## Cd1 Mg2 Te3 (P3m1, No. 156), wavelength: 355, thickness: 2000, diameter: 80, bias: 5, gap: HSE06, bands: semilocal
AMSET (on r²SCAN's bands) results
electron drift mobility in the photodiode: 253.2 cm²/(V s)
μp in the photodiode: 44.3 cm²/(V s)

## HfTi3OsIr3Sb4 (R3m)
DFT-r2SCAN results
average volume per atom: 19.7 Å^3/atom

## F2 Ge1 O1 (Pna2₁, No. 33)
DFT-HSE06 results
average volume per atom: 17.5 Å^3/atom

## Ni3 Sn4 (C2/m, No. 12)
DFT-r2SCAN results
modulus of elasticity in shear: 55 GPa
Young's modulus (Y): 143 GPa
observed: shear modulus 45 GPa, Young's modulus 133.3 GPa (293 K, static compression test)

## CuHg2InTe4 (I-42m), temperature: 300
Boltzmann equation in r²SCAN results
mean relative phonon linewidth at 300 K (r2SCAN): 4.2 %
relative coherence contribution to the lattice thermal conductivity at 300 K (BTE, r2SCAN): 5.80 %

## B2 C2 Mg1 (Pbcn, No. 60)
DFT-r2SCAN results
average volume per atom: 9.5 Å^3/atom

## B3 Cu1 S4(001) slab (C2/m, No. 12)
DFT-r2SCAN results
work function: 4.78 eV

## Ga2 Pd1(331) slab (Fm-3m, No. 225)
DFT-r2SCAN results
work function: 4.51 eV